Calculated properties

* ZnTe: DFT-HSE06 calculated lowest direct bandgap 1.973 eV [measured: band gap = 2.39 eV (2 K)]